We ran PBEsol on PdPt2Ni3Ge2Si (Pm) and found that its ΔHf is -0.49 eV/atom. When niobium replacing tantalum in C15 TaCo2 (Fd-3m) (site fraction 1/8) is calculated with rSCAN (remark: doubtful), the M_tot per cell is 24.61 Bohr magnetons. When alpha-TiAu is calculated with r2SCAN, the density of states N(E) averaged over approximately EF ± 0.4 eV is 0.545 states/eV per atom. When a nanosheet of Mo3S4SeTe (Cm) (layer count 1) is calculated with r2SCAN+D3(BJ), the ΔHf is -0.79 eV/atom. We ran rev-vdW-DF2 on a sheet of PdTaNbS6 (Cm) (2 layers) and found that its density of states N(E) averaged over approximately EF ± 0.2 eV is 0.164 states/eV per atom. We ran r2SCAN on the (11-20) surface plane of TaP (P-6m2) (film 6.6 angstroms in thickness) and found that its vacuum work function is 4.16 eV. We ran LDA on the (100) surface plane of WGeSi (I4mm) (film 6.5 angstroms in thickness) and found that its vacuum work function is 5.10 eV. We ran r2SCAN+D3(BJ) on a sheet of Nb2SeS3Br4 (Cm) (1 layer) and found that its average nearest-neighbour interatomic distance is 2.427 Å, its thickness t measured between outermost atomic centres is 4.061 Å, its lattice constant a is 6.647 Å and its unit-cell parameter b is 11.44 Å. When a neutral phosphorus antisite on the arsenic site (site 2 of 3) in Al5GaNP2As3 (Cm) (36-atom simulation cell) is calculated with r2SCAN, the calculated largest energy gap near the Fermi level is 0.471 eV and the calculated energy gap between occupied and unoccupied states is 0.471 eV. When the (010) surface plane of PtPdSi2 (Pmc21) (film 18.0 angstroms in thickness) is calculated with PET-OMAD-S (machine-learned potential), the E_surf is 2.12 J/m². We ran PBE+D3(BJ) on a sheet of GeSe2 (P-3m1) (4 layers) and found that its cleavage energy is 0.39 J/m². When a nanosheet of skippenite (Bi2Se2Te) (R-3m) (number of layers: 2) is calculated with PBE+D3(BJ), the ionisation energy is 5.48 eV. We ran PBEsol on the (110) surface plane of PtGa4 (Ccce) (film 7.6 angstroms in thickness) (remark: doubtful) and found that its density of states N(E) averaged over approximately EF ± 0.2 eV is 0.398 states/eV per atom. When the (010) surface plane of WRuO4 (Cmmm) (film 3.4 angstroms in thickness) is calculated with r2SCAN, the density of states N(E) averaged over approximately EF ± 0.2 eV is 0.848 states/eV per atom. We ran r2SCAN+rVV10 on a neutral O vacancy (6-fold site) in BaCaNb2O6 (Amm2) (30-atom cell, from the pure elements) (remark: doubtful: it includes the strain energy of another functional's geometry) and found that its energy of formation is 6.87 eV. We ran r2SCAN+SOC on the (110) surface of W6Mo (C2/m) (8.7 Å film) and found that its vacuum work function is 4.62 eV. We ran r2SCAN on a neutral arsenic vacancy in ordered GaP0.25As0.25Sb0.5 (P1) (32-atom simulation cell) and found that its density of states N(E) averaged over approximately EF ± 0.4 eV is 0.181 states/eV per atom. We ran LDA on a neutral selenium antisite on the zinc site (next to 1 Se and 3 Te) in ordered ZnSe0.5Te0.5 (P3m1) (36-atom supercell, elemental reference states) (remark: doubtful: it includes the strain energy of another functional's geometry) and found that its energy of formation is 2.26 eV. When the (11-20) surface plane of Sr2F3Cl (R3m) (film 4.2 angstroms in thickness) is calculated with PBEsol+D3(BJ), the E_surf is 0.65 J/m². When HfSnSe4 (C2/m) is calculated with PET-MAD-S 1.6+D3(BJ) (machine-learned potential), the volume is 25.8 Å^3/atom. When the (11-20) surface of CaZn2Sb2 (P-3m1) (8.8 Å film) is calculated with LDA, the calculated min. direct gap is 0.884 eV. As measured, bulk CaZn2Sb2 (P-3m1) has a band gap of 0.26 eV (polycrystal, thermal gap from the Seebeck maximum). When the (001) surface plane of ordered Hf0.2Ti0.8N (Immm) (film 22.9 angstroms in thickness) is calculated with PBE, the vacuum work function is 3.02 eV. When Sr2H2BrCl (P4mm) is calculated with PBE, the mass density is 3.809 g cm⁻³, the average nearest-neighbour interatomic distance is 2.716 Å, the average bond length from Br to its 9 closest atoms is 3.278 Å and the average bond length from Cl to its 9 closest atoms is 3.205 Å. When the (110) surface of NaTl (Pm-3m) (13.6 Å film) is calculated with PBE+D3(BJ), the density of states N(E) averaged over approximately EF ± 0.2 eV is 0.587 states/eV per atom.